Computed values

| Formula | Symmetry | System | measured | Functional | Remark | Result |
|---|---|---|---|---|---|---|
| O3 Pt1 Sr1 | No. 182 | - | - | MACE-MPA-0 (machine-learned potential) | - | bulk elastic modulus 84 GPa |
| In3 Ta5 | No. 65 | - | - | DFT-PBEsol | - | mean density of states in a window of roughly ±0.2 eV centred on E_F 0.561 states/eV per atom; Hill shear modulus 67.63 GPa; VRH-averaged elastic modulus E 178.6 GPa; Poisson's ratio (Voigt–Reuss–Hill average) 0.321; aggregate compressional wave velocity V_P 4.283 km/s; isotropic aggregate V_S 2.201 km/s |
| YF3 | Pmmn | - | - | DFT-HSE06 | doubtful | electron effective mass m* 2.22 m_e |
| NiAu3InBi | P3m1 | - | - | vdW-DF2 | - | mean density of states in a window of roughly ±0.2 eV centred on E_F 0.375 states/eV per atom |
| TaNb2VN4 | Pmm2 | +3% biaxial strain in the (001) plane | - | r²SCAN+rVV10 | - | cell volume per atom 10.9 Å3/atom |
| Ag1 Au1 Cl4 | No. 12 | uniaxial strain ∥ [001]: +4.5% | unstrained Ag1 Au1 Cl4 (C2/c): volume = 24.88 Å³/atom (diffraction) | r²SCAN+D3(BJ) | - | cell volume per atom 26.2 Å3/atom |
| H6 Mn1 Na1 Rb1 | No. 216 | keeping the KNaMnH6 lattice | - | WC | - | maximum local spin moment 2.963 μB; E_MCA (positive: easy axis, negative: easy plane) 0.000 meV/atom; magnetocrystalline anisotropy energy density (positive for an easy axis) 0.000 MJ/m³; orbital magnetic moment of the most magnetic element 0.006 μB |
| As3 Ga6 In1 Sb4 | No. 160 | biaxial ε_∥ = -3%, (0001) plane | - | DFT-r2SCAN | - | strain energy 21.07 meV/atom; mean biaxial stress (tension positive) -4.293 GPa |
| Pt1 Rh3 Y4 | No. 123 | - | - | OFR2 | - | mean density of states in a window of roughly ±0.2 eV centred on E_F 0.502 states/eV per atom |
| Hg1 Se1 Te4 Zn4 | No. 1 | +2.4% biaxial (001) strain at constant perpendicular cell length | - | DFT-PBEsol | - | electron effective mass m* 0.05 m_e |
| Mo1 Rh1 Ti2 | No. 225 | - | - | OFR2 | - | mean density of states in a window of roughly ±0.2 eV centred on E_F 0.910 states/eV per atom; average band velocity magnitude at E_F 3.591 10⁵ m/s |
| Ba2 O6 Sb1 Ta1 | No. 12 | - | - | DFT-r2SCAN | - | cell volume per atom 15.3 Å3/atom |